1. L11 CoPt [R-3m, no. 166]: MS2 DOS within ~0.2 eV of EF 1.094 states/eV per atom, mean magnitude of the group velocity on the Fermi surface 4.047 10⁵ m/s, DOS spin polarization near EF -68.35 %, largest on-site spin moment 1.994 Bohr magnetons [measured: CoPt (P4/mmm): ordered moment 1.7 μB (powder, for Co, neutron diffraction)]